DFT results

1. SrCaNi4F12 in No. 12, (001) plane strained biaxially by +2%, remaining dimensions unchanged: PBEsol maximum atom-resolved spin moment 1.696 μ_B, average in-plane normal stress (+ tensile, − compressive) 3.269 GPa
2. Be3Zn3S4Te2 in No. 156, biaxially strained by +1.5% in the (0001) plane: HSE06 theoretical E_gap 2.35 eV
3. Hf2MoGa2 in No. 127: PBEsol near-Fermi-level density of states (DOS, window half-width ≈ 0.2 eV) 0.560 states/eV per atom
4. Lu5CSe4 in No. 87: r2SCAN theoretical E_gap 0.00 eV
5. ordered PuAs0.75P0.25 in No. 221, biaxially strained by +1.5% in the (001) plane: optB86b-vdW+SOC theoretical E_gap 0.00 eV
6. Sc3CAs in Cmcm: BEEF-vdW near-Fermi-level density of states (DOS, window half-width ≈ 0.2 eV) 0.832 states/eV per atom
7. SrAg4Ge3 in No. 123, fixed SrZn4Ge3 cell: r2SCAN ⟨d_NN⟩ 2.629 Å, average Ag-site bond length (5 nearest neighbors) 2.654 Å
8. ordered FeSi0.25Ge0.75 in No. 229: r2SCAN enthalpy of formation 0.18 eV atom⁻¹
9. Na2ScBiSe2S2 in No. 10, biaxially strained by +1.5% in the (001) plane: HSE06 strong-absorption edge at α = 10 × 10⁴ cm⁻¹ 3.214 eV, 589 nm reflectivity 23.12 %, refractive index n (λ = 589 nm) 2.852, Im(ñ) at 589 nm 0.000, refractive index n (λ = 193 nm) 1.450, Im(ñ) at 193 nm 2.090
10. CaH2S2 in P-3m1, on the lattice of SrH2S2: TASK theoretical lowest direct bandgap 5.570 eV
11. ordered Sn0.5Ge0.25Si0.25 in No. 166: r2SCAN near-Fermi-level density of states (DOS, window half-width ≈ 0.2 eV) 0.119 states/eV per atom
12. Hf3Pt2S7Se3 in No. 156: HSE06+D3 (remark: doubtful: two programs disagree under rev-vdW-DF2) theoretical lowest direct bandgap 1.595 eV
13. Cd4SSe2Te in P-4m2: r2SCAN enthalpy of formation -0.70 eV atom⁻¹
14. NbMo8 in No. 139, biaxially strained by +0.5% in the (001) plane: MACE-MPA-0 (machine-learned potential) average volume per atom 16.1 Å³ per atom
15. cubic perovskite LiTaO3: LDA average volume per atom 12.0 Å³ per atom [expt.: LiTaO3 (R3c): volume 10.57 Å³/atom (293 K, diffraction)]
16. ZnGd3O in No. 166, fixed MgGd3O cell: PBEsol magnetic moment 0.00 μ_B/atom
17. Hf2Sn3S6Se4 in P3m1, at 3 GPa: rev-vdW-DF2 harmonic mean of the directional hole effective masses 0.485 m0
18. RhCo2Ni2Al5 in No. 123: MACE-MPA-0 (machine-learned potential) (remark: without LO-TO splitting) highest Γ-point phonon frequency 359 cm⁻¹
19. BaScCoO6 in No. 149: r2SCAN average volume per atom 14.9 Å³ per atom
20. Sc4Rh8Zn2AlGa in I4/mmm: PBEsol average volume per atom 14.6 Å³ per atom
21. Sr2Ni6Sn in C2/m: r2SCAN near-Fermi-level density of states (DOS, window half-width ≈ 0.2 eV) 0.853 states/eV per atom
22. In7N2P5 in I-4m2: HSE06 theoretical lowest direct bandgap 0.470 eV
23. In3Al2N3As2 in No. 8: PET-OMat-S (machine-learned potential) B_0 90 GPa
24. CS2 in No. 136, at a pressure of 0.5 GPa: r2SCAN+D3(BJ) wavenumber of the lowest-lying optical phonon at the Brillouin zone centre (negative if imaginary) 63.67 cm⁻¹
25. KCaTa2O6 in Fm-3m: PBEsol (remark: without LO-TO splitting) highest Γ-point phonon frequency 879 cm⁻¹
26. KRhGeS4 in No. 74: r2SCAN strong-absorption edge at α = 10 × 10⁴ cm⁻¹ 1.774 eV, 589 nm reflectivity 36.24 %, refractive index n (λ = 589 nm) 3.800, Im(ñ) at 589 nm 0.894, refractive index n (λ = 193 nm) 1.727, Im(ñ) at 193 nm 1.771
27. PbCd2Se2Te in P3m1: LDA enthalpy of formation -0.40 eV atom⁻¹
28. CuAg4Zn4 in No. 139: LDA near-Fermi-level density of states (DOS, window half-width ≈ 0.2 eV) 0.270 states/eV per atom
29. Ba6InBiSb in No. 174: SevenNet-0 (machine-learned potential) elastic constant C44 9.67 GPa, ν_H 0.339, longitudinal sound velocity v_l (polycrystalline) 2.372 km/s, isotropic aggregate V_S 1.170 km/s, Debye temperature (elastic) 109.9 K
30. PdRu8 in I4/mmm: r2SCAN+SOC near-Fermi-level density of states (DOS, window half-width ≈ 0.2 eV) 1.039 states/eV per atom
31. Ba3Co2O6 in No. 139: HSE06 maximum atom-resolved spin moment 2.848 μ_B
32. γ′-Ni3Al in Pm-3m, -1% biaxial strain in the (001) plane: OFR2 near-Fermi-level density of states (DOS, window half-width ≈ 0.2 eV) 0.713 states/eV per atom, avg. Fermi velocity v_F 2.732 10⁵ m/s, spin polarisation of the electronic states near the Fermi level -54.55 %, maximum atom-resolved spin moment 0.284 μ_B [expt.: unstrained Ni3Al (cubic Cu3Au type (L1_2), Pm-3m): ordered moment 0.075 μB (for Ni, magnetisation)]